According to PBEsol, tetragonal CuGaPt2 (space group I4/mmm) has a volume per atom of 13.8 Å³ per atom.

At the LDA level, orthorhombic ordered W0.25Mo0.75 (space group Immm) (at the lattice parameters of TiMo3) shows a calculated Eg of 0.00 eV.

According to PET-OMAD-S (machine-learned potential), rhombohedral AlB4N3P2 (space group R3m) has a volume per atom of 9.1 Å³ per atom.

According to optB88-vdW, orthorhombic B4ScW2 (space group Immm) has a calculated Eg of 0.00 eV.

According to PET-MAD-S 1.6 (machine-learned potential), orthorhombic ordered AlAs0.6Sb0.4 (space group Imm2) (ε_biax = +1% in the (001) plane) has an average lattice thermal conductivity at 300 K of 31.27 W/(m·K) and a directionally averaged lattice thermal conductivity at 300 K without isotope scattering of 31.73 W/(m·K).

At the rMS-RPBEl level, YAuOSe (space group Cmme) shows a me* of 0.78 m₀.

According to r2SCAN, tetragonal Cs4CuKO2Te (space group P4/mmm) (remark: doubtful) has a hole effective mass mh* harmonically averaged over directions of 2.378 m₀.

At the PBEsol level, orthorhombic CoMn2Ni3Sc2 (space group Fmmm) (remark: doubtful: it relaxed to a cell whose proportions differ from the given one's by over 8%) shows a magnetization M of 1.06 Bohr magnetons per atom.

At the LDA level, orthorhombic GaLaOS2 (space group Pbcm) shows a calculated Eg of 2.04 eV. When it is measured, the band gap is 3.0 eV (diffuse reflectance).

According to r2SCAN-L, chalcopyrite As2GeZn has an E_form of -0.20 eV/atom. Experimentally, As2GeZn (I-42d) has a formation enthalpy of -73.2 kJ/mol.

At the LDA level, rhombohedral ordered NaSn0.5Ge0.5Cl3 (space group R3) (-0.5% strain applied along the [1-100] axis) shows a volume per atom of 25.2 Å³ per atom.

At the r2SCAN level, tetragonal GeVZr (space group P4/nmm) shows a min. optical phonon freq. at Γ (imag. as negative) of 124.7 cm⁻¹.

At the PBEsol level, Cd3ZnSeTe3 (space group R3m) shows a calculated Eg of 0.38 eV.

At the PBEsol level, NaTlS2 (space group R-3m) shows a min. optical phonon freq. at Γ (imag. as negative) of 106.6 cm⁻¹, an average lattice thermal conductivity at 300 K of 1.395 W/(m·K), a lattice contribution to the thermal conductivity normal to the c axis at 300 K of 1.621 W/(m·K), a lattice thermal conductivity parallel to c (300 K) of 0.943 W/(m·K) and a directionally averaged lattice thermal conductivity at 300 K without isotope scattering of 1.396 W/(m·K).

At the PBEsol level, rhombohedral Al6AsInP6 (space group R3m) shows a transverse elastic wave velocity in the polycrystal of 3.774 km/s and an elastic Debye temperature θD of 450.4 K.

According to CHGNet 0.3.0 (machine-learned potential), tetragonal NbO5V (space group P4/nmm) (at 3 GPa) has a volume per atom of 13.7 Å³ per atom.